DFT results

Compound, Space group, System, experiment, Theory, Volume [Å³/atom]
SnSi2Ge3, P3m1, -2.4% biaxial strain in the (11-20) plane, -, PET-OMat-S (machine-learned potential), 23.6
cinnabar (HgS), P3221, -1% biaxial strain in the (0001) plane, unstrained HgS (P3221): volume = 23.55 Å³/atom (diffraction), PBE+D3(BJ), 23.5
rock-salt ScBi, Fm-3m, -, -, DFT (PBE), 27.4
LiPbSi, P63/mmc, -, -, DFT-LDA, 20.5
Mg2CoO3F, Pnma, -, -, PBE+U, 12.3
InGa2Al3P6, Pm, -, -, DFT (PBEsol), 21.1
Ta2S5, C2/m, -, -, DFT (PBEsol), 25.0
Heusler TiCo2Sn, Fm-3m, at 1.5 GPa, TiCo2Sn (Fm-3m) at ambient pressure: volume = 14.02 Å³/atom (diffraction), DFT (PBE), 14.0
Mo2Ru3, R-3m, +1% biaxial strain in the (10-10) plane, -, SevenNet-0 (machine-learned potential), 14.8
Al5InN6, P31m, -, -, r2SCAN+D3(BJ)-ATM, 11.1
MgZnGe2O6, R3, -, -, DFT (PBEsol), 9.9
SnSiO4, Cmmm, -3% biaxial strain in the (100) plane, -, rigid-ion Morse (force field), 9.7
RuCuAl2, Cmmm, -0.5% biaxial strain in the (100) plane, -, DFT (PBEsol), 13.0
Ba3CrMnO6, R-3c, -, -, PBE+U, 15.5
TiSi, Cmmm, -, -, PET-OMAD-S (machine-learned potential), 14.1
Bi3Sb5, R3m, -, -, PET-OMAD-S (machine-learned potential), 31.7
Fe3NiP4, Pm, -1.5% uniaxial strain along [100], -, PET-OMAD-S (machine-learned potential), 11.1
hexagonal CdTe, P63mc, -, CdTe (F-43m): volume = 34.01 Å³/atom (diffraction), r2SCAN meta-GGA, 35.0
high cristobalite (SiO2), -, +1% biaxial strain in the (111) plane, unstrained SiO2 (Fd-3m): volume = 15.04 Å³/atom (diffraction), PET-OMAD-S+D3(BJ) (machine-learned potential), 17.2
SnSi7Ge8, Pm, -, -, DFT (PBEsol), 22.0
CuSe, F-43m, -, CuSe (P63/mmc): volume = 19.31 Å³/atom (diffraction), PET-OMat-S (machine-learned potential), 20.7
Na3Cd2, P4/mmm, at 2 GPa, -, MACE-MPA-0 (machine-learned potential), 25.6
WSbI, P-6m2, at 1.5 GPa, -, rev-vdW-DF2, 23.5
Li4Mg2PbSn, R-3m, +3% uniaxial strain along [0001], -, r2SCAN meta-GGA, 19.5
MnGa4, Im-3m, -, -, MACE-MPA-0 (machine-learned potential), 17.9
LaH2F, P6/mmm, -1% uniaxial strain along [11-20], -, DFT (PBEsol), 17.0
YSc2Al3N6, Cm, -, -, DFT (PBEsol), 12.9
Fe4CoNi3, I4/mmm, -, -, EAM (force field), 11.3
AgBPb, P63/mmc, -, -, DFT (PBEsol), 18.7
AuInSe2, P3m1, -, -, DFT (PBEsol), 27.4
LaTaO4, Cmc21, -, volume = 13.72 Å³/atom (diffraction), DFT (PBEsol), 13.5
Ge2ZrHfO6, P4/mmm, -, -, DFT (PBE), 13.9